DFT results

compound  space group  expt.  theory  remark  cell volume per atom [Å³/atom]
SrCa₂Au₃  P4/mmm, No. 123  -  PBEsol  -  23.9
Ca₂Pd₂Al₄SiGe  Amm2, No. 38  -  PBEsol  -  18.5
Sb₂OS₂ (antimony oxysulfide)  Cmc2₁, No. 36  Sb2OS2 (P-1): volume 21.36 Å³/atom (diffraction)  MACE-MPA-0+D3(BJ) (machine-learned potential)  doubtful: it relaxed to a cell whose proportions differ from the given one's by over 8%  21.2
CuC4N2H4Cl2  C2/m  volume 11.66 Å³/atom (293 K, diffraction)  HSE06+D3  -  11.7
beta-cristobalite-type germanium oxide  I4̄2d, No. 122  GeO2 (P42/mnm): volume 9.26 Å³/atom (diffraction)  PBEsol+D3(BJ)  -  15.5
Ba₂Sr₂Zn₃F₁₄  P3, No. 143  -  PBEsol  -  14.2
VFe₅S₈  Pm, No. 6  -  PET-OMat-S (machine-learned potential)  -  15.8
W₂Ru₂Cu₃Ni  Fmmm, No. 69  -  HSE06  -  13.0
K2SnSeTe  P21/m  -  PET-OMAD-S (machine-learned potential)  -  38.3
BiSb₂Au₃F₁₈  Immm, No. 71  -  PBEsol  -  20.7
RuCoGa₂  Fm3̄m, No. 225  -  SevenNet-l3i5 (machine-learned potential)  -  13.0
Cd₃PbSnSe₂Te₃  C2, No. 5  -  r²SCAN  -  28.2
HfPdCuIn  F-43m  -  r²SCAN  -  16.8
Hf₄Pt₄AlInSb₂  I4̄, No. 82  -  PBEsol  -  20.5
IrRhSn  Pnma, No. 62  -  PBEsol  -  15.7
DyFeSi  P4/nmm, No. 129  -  PBEsol  -  16.9
Rh₆Mg₄InGa  I4/mmm, No. 139  -  PBEsol  -  14.7
Al₅GaS₆  Cm, No. 8  -  rev-vdW-DF2  -  21.9
TiMo₃  Fm3̄m, No. 225  -  r²SCAN  -  15.6
Pd3PtS8  C2/m  -  r²SCAN  -  17.8
Nb4NiInC2  P-6m2  -  MACE-MPA-0 (machine-learned potential)  -  14.9
CuZn₂P₂O₈  P1̄, No. 2  -  SevenNet-0 (machine-learned potential)  -  11.7
CoPTe  P2₁/c, No. 14  -  PBEsol  -  16.6
NiSe (nickel(II) selenide)  P4₂/mnm, No. 136  NiSe (P63/mmc): volume 15.55 Å³/atom (diffraction)  PBEsol  -  18.4
Li₄Ge₂S₅O  Cm, No. 8  -  HSE06  -  18.1
Hf₂TiPd₂Ni₂As₄  Pm, No. 6  -  PET-OMat-S (machine-learned potential)  -  16.7
Rb3K2CuAs2  R-3m  -  r2SCAN+D4+SOC  -  32.3
SrZnIn₃  Fmm2, No. 42  -  HSE06  -  26.3
Al₃Ga₃S₆TeSe₂  Cm, No. 8  -  BEEF-vdW  -  24.5
Mo₂C (molybdenum hemicarbide)  Pbcn, No. 60  -  PBEsol  -  12.2
Cd₂ZnTe₃  C2, No. 5  -  r2SCAN+D4  -  32.5
Zr₂CoGa₃  P6₃/mmc, No. 194  -  r²SCAN  -  15.9